chalcopyrite CuGaTe2 [I-42d] by DFT-LDA → average volume per atom 26 Å^3/atom
Ti3Ru2In3 [P-62m] by SevenNet-0 (machine-learned potential) → average volume per atom 18 Å^3/atom
AgCu2GaSe4 [I-42m, no. 121] by DFT (PBEsol) → average volume per atom 22 Å^3/atom
ordered In0.5Ga0.25Al0.25Sb [P3m1, no. 156] by DFT (PBEsol) → average volume per atom 32 Å^3/atom
ZrNi2Si2 [I4/mmm, no. 139], +2% biaxial strain in the (100) plane by HSE06 hybrid DFT → average volume per atom 14 Å^3/atom; vs expt.: unstrained ZrNi2Si2 (I4/mmm): volume 13.61 Å³/atom (diffraction)
Cu3Ag [Pmmn, no. 59] by PET-OMat-S (machine-learned potential) → average volume per atom 13 Å^3/atom
Al3PAsSb [P3m1, no. 156] by rev-vdW-DF2 → average volume per atom 25 Å^3/atom
TaAu8 [I4/mmm, no. 139] by r2SCAN meta-GGA → average volume per atom 18 Å^3/atom
α-B [R-3m], +1.6% uniaxial strain along [11-20] by HSE06 hybrid DFT → average volume per atom 7 Å^3/atom; vs expt.: unstrained B (R-3m): volume 7.32 Å³/atom (diffraction)
Pt4CuZn3 [I4/mmm, no. 139], +3% biaxial strain in the (110) plane by DFT (PBEsol) → average volume per atom 14 Å^3/atom
PdSn4 [Ccce] by DFT (PBEsol) → average volume per atom 24 Å^3/atom; vs expt.: volume 23.55 Å³/atom (diffraction)
BaPbNCl [Pmm2, no. 25] by HSE06 hybrid DFT → average volume per atom 27 Å^3/atom